TaW₃Mo₂ (Cmm2, #35) was studied in GGA-PBEsol, where its lowest ω_opt(Γ) (< 0 if imaginary) equals 65.41 cm⁻¹, its electron-phonon coupling parameter equals 0.268 and its mean free path le of conduction electrons at 300 K equals 16.39 nm.
Within r²SCAN, Pd (Fm-3m) (+0.8% biaxial strain in the (110) plane) is found to have an average volume per atom of 15.0 Å^3/atom. Experiment gives unstrained Pd (Fm-3m) a volume of 14.75 Å³/atom (diffraction).
Within r²SCAN, ordered In₀.₅Al₀.₅P₀.₅As₀.₅ (P3m1, #156) (at 2 gigapascals) is found to have a lowest ω_opt(Γ) (< 0 if imaginary) of 62.27 cm⁻¹, an average lattice thermal conductivity at 300 K of 37.32 W/m-K, a κL perpendicular to c at 300 K of 39.42 W/m-K, a c-axis lattice thermal conductivity at 300 K of 33.11 W/m-K and an isotopically pure lattice thermal conductivity κ_pure at 300 K, averaged over x, y and z of 37.42 W/m-K.
Within MACE-MPA-0 (machine-learned potential), In₂AlNSb₂ (I4̄m2, #119) (remark: doubtful: the cell is unstable against strain in DFT) is found to have a B0 of 61 GPa.